wurtzite cadmium telluride / r2SCAN0 / calculated E_gap 2.43 eV; vs experiment: CdTe (P63mc): band gap 1.47 eV (film, UV-Vis absorption)
Ti2MoPtSi4 (Pm), +1% biaxial strain in the (001) plane / r2SCAN / calculated E_gap 0.00 eV
ordered Ge0.625Si0.375 (Cm), +3% biaxial (001) strain at constant perpendicular cell length / LDA (remark: doubtful: the gap is so narrow that the bands may be crossed or inverted) / calculated E_gap 0.02 eV
Fe2CoPd (I4/mmm) / LDA / calculated E_gap 0.00 eV
Bi3AsSe3 (R3m), on the lattice of Tl3AsSe3 / SCAN / calculated E_gap 0.34 eV
CuIrAl (Pmmm) / PBE / calculated E_gap 0.00 eV
Ti2Au3In3 (Amm2), at 6 GPa / r2SCAN / calculated E_gap 0.00 eV
Na2PbGeO4 (P-3m1), 4 GPa / PBE / calculated E_gap 0.00 eV
SnGe7Pb4 (P3m1) / PBEsol / calculated E_gap 0.00 eV
AuCuSn2 (P-3m1), +3% biaxial strain in the (10-10) plane / revPBE+D3(BJ) / calculated E_gap 0.00 eV
ordered Mg0.5Hg0.5S (R3m), +3% biaxial (0001) strain at constant perpendicular cell length / LDA / calculated E_gap 0.58 eV
ordered Sn0.5Ge0.5Se0.25S0.5Te0.25 (P1) / HSE06 / calculated E_gap 0.70 eV
ordered W0.25Mo0.75O2 (Pmm2) / r2SCAN+rVV10 / calculated E_gap 0.61 eV
HfGeO4 (hafnium germanate) (P21/m) / PBE (remark: doubtful) / calculated E_gap 3.39 eV
HfCuAl (F-43m) / PBEsol / calculated E_gap 0.00 eV
low quartz (silica) / GW (G₀W₀@PBEsol) / calculated E_gap 8.84 eV; vs experiment: band gap 8.9 eV (hexagonal, direct)
Ni2SeTe (P-4m2) / HSE06 / calculated E_gap 0.00 eV
ordered Mg0.625Cd0.375S (P222) / HSE06@PBE / calculated E_gap 3.41 eV
Li2Zn3Te4 (P-43m) / PBE0@PBE / calculated E_gap 2.99 eV
fluorite-type nickel disilicide, 12 GPa / LDA / calculated E_gap 0.00 eV
PbCaTi2O6 (P4/mmm), at 8 GPa / PBEsol / calculated E_gap 2.00 eV
LuScMn2O6 (P-3m1) / LAK / calculated E_gap 0.00 eV
ordered Mg0.4Zn0.6O (Cm), -2.4% isotropic strain within the (001) plane / PBEsol / calculated E_gap 1.48 eV; vs experiment: Mg0.4Zn0.6O (alloy, wurtzite, P63mc): optical gap 4.35 eV (film, 298 K, direct-gap plot, excitonic edge, barrier layer, optical transmittance)
ZrTi3O8 (Pm) / PBEsol / calculated E_gap 2.92 eV